First-principles data

With r2SCAN+rVV10, we obtain for boron diselenide (P21/c) a bulk elastic modulus of 17 GPa.

Calculations on SrLu2O4 (Pnma) with r2SCAN yield a bulk elastic modulus of 136 GPa.

Calculations on kyawthuite (bismuth antimonate) with r2SCAN yield a bulk elastic modulus of 99 GPa.

In experiments on AlPO4 (P3121), the bulk modulus is 36 GPa (berlinite, single crystal, isothermal, K' assumed 4, diamond anvil cell XRD). Calculations on berlinite (aluminum phosphate) with r2SCAN yield a bulk elastic modulus of 33 GPa.

Calculations on Na3TlF6 (P21/c) with r2SCAN yield a bulk elastic modulus of 41 GPa.

Measurements on Na2O (Fm-3m) find a bulk modulus of 55.6 GPa (synchrotron powder X-ray diffraction in a diamond anvil cell). With r2SCAN, we obtain for sodium oxide (Fm-3m) a bulk elastic modulus of 53 GPa.

With r2SCAN, we obtain for Mn2Co3Ga (Cmmm) a bulk elastic modulus of 165 GPa.

With r2SCAN+rVV10, we obtain for Li2CN2 (I4/mmm) a bulk elastic modulus of 54 GPa.

Calculations on La2SiO2 (I4/mmm) with r2SCAN yield a bulk elastic modulus of 59 GPa.

With r2SCAN+rVV10, we obtain for CsMgAs (P4/nmm) a bulk elastic modulus of 26 GPa.

Calculations on CaV3O8 (C2/m) with r2SCAN+U+rVV10 yield a bulk elastic modulus of 71 GPa.

Calculations on sodium aluminum sulfate (C2/m) with r2SCAN+rVV10 yield a bulk elastic modulus of 58 GPa.

Calculations on AgTe2 (C2/m) with r2SCAN+rVV10 yield a bulk elastic modulus of 47 GPa.

Calculations on InAl3N4 (Cm) with r2SCAN yield a bulk elastic modulus of 191 GPa.

Calculations on ordered CuAlTe0.5S1.5 (C2) with r2SCAN yield a bulk elastic modulus of 77 GPa.

Calculations on RhSn (Pnma) with r2SCAN yield a bulk elastic modulus of 130 GPa.

With r2SCAN, we obtain for ScTi2Co3 (P4/mmm) a bulk elastic modulus of 141 GPa.

With r2SCAN, we obtain for Sc2CoZn (P4/mmm) a bulk elastic modulus of 88 GPa.

Calculations on Sc5Ti3N8 (R-3m) with r2SCAN yield a bulk elastic modulus of 243 GPa.

With r2SCAN, we obtain for KGe2N3 (Cmc21) a bulk elastic modulus of 157 GPa.

Calculations on RbTlO2 (R-3m) with r2SCAN yield a bulk elastic modulus of 83 GPa.

Calculations on Ge3Se4 (P212121) with r2SCAN+rVV10 yield a bulk elastic modulus of 19 GPa.

Experiment gives Mo2C (phase not stated) a bulk modulus of 307 GPa. With r2SCAN, we obtain for dimolybdenum carbide (P-31m) a bulk elastic modulus of 311 GPa.

With r2SCAN+rVV10, we obtain for Sb3AsTe3 (R-3m) a bulk elastic modulus of 36 GPa.

Calculations on yttrium(III) selenide (Fddd) with r2SCAN+rVV10 yield a bulk elastic modulus of 46 GPa.

Calculations on AuGaSe2 (Cc) with r2SCAN+rVV10 yield a bulk elastic modulus of 35 GPa.

Experiment gives GeS (Pnma) a bulk modulus of 40.7 GPa (alpha-SnS type). With r2SCAN+rVV10, we obtain for α-germanium monosulfide a bulk elastic modulus of 31 GPa.

With r2SCAN, we obtain for BaFe2P2 (I4/mmm) (no spin) a bulk elastic modulus of 99 GPa.

Calculations on NiHf2N2 (P-3m1) with r2SCAN yield a bulk elastic modulus of 137 GPa.

With r2SCAN, we obtain for Fe2CoAl2B2 (Cmmm) a bulk elastic modulus of 196 GPa.

With r2SCAN, we obtain for AlGeO3 (P-31m) a bulk elastic modulus of 146 GPa.

Calculations on Fe3CoGa (R-3m) with r2SCAN yield a bulk elastic modulus of 168 GPa.